First-principles data

1. Hf2TaGe6 (space group No. 21): GGA-PBEsol volume per atom 16.7 Å³/atom
2. PdNiGeSi (space group No. 31): GGA-PBEsol volume per atom 13.9 Å³/atom
3. Sc6GeS5 (space group No. 12): r2SCAN meta-GGA volume per atom 18.3 Å³/atom
4. Ce2O2S (space group No. 164): GGA-PBEsol volume per atom 17.6 Å³/atom
5. CsAu3Se2 (space group C2/m): GAM volume per atom 36.7 Å³/atom; vs experiment: CsAu3Se2 (P-3m1): volume = 29.64 Å³/atom (diffraction)
6. ScNi2Pt2Zn (space group No. 44): PET-OMat-S (machine-learned potential) volume per atom 15.0 Å³/atom
7. PuRh3 (space group No. 221): GGA-PBEsol volume per atom 15.2 Å³/atom; vs experiment: volume = 16.51 Å³/atom (diffraction)
8. ScO (space group R-3m): MACE-MPA-0+D3(BJ) (machine-learned potential) volume per atom 14.4 Å³/atom
9. CrOCl (chromium(III) oxychloride) (space group No. 59): r²SCAN+rVV10 volume per atom 15.7 Å³/atom
10. BaAg2SiSe2Te2 (space group No. 42): HSE06 hybrid DFT volume per atom 29.5 Å³/atom
11. CaZrSi2O7 (space group No. 5): r2SCAN meta-GGA volume per atom 12.5 Å³/atom; vs experiment: volume = 12.38 Å³/atom (diffraction)
12. Cu2HfS3 (space group C2/m): r2SCAN meta-GGA volume per atom 18.5 Å³/atom
13. HfH2Se2 (space group No. 12): GGA-PBEsol (remark: doubtful: it relaxed to a cell whose proportions differ from the given one's by over 8%) volume per atom 22.3 Å³/atom
14. AgAlTe2 (silver aluminum telluride) (space group No. 14): r2SCAN meta-GGA volume per atom 30.1 Å³/atom; vs experiment: AgAlTe2 (I-42d): volume = 29.31 Å³/atom (diffraction)
15. Mn4Ni5PdCu2 (space group No. 107): GGA-PBEsol volume per atom 11.8 Å³/atom
16. ordered In0.75Ga0.25P (space group No. 221): HSE06 hybrid DFT volume per atom 19.7 Å³/atom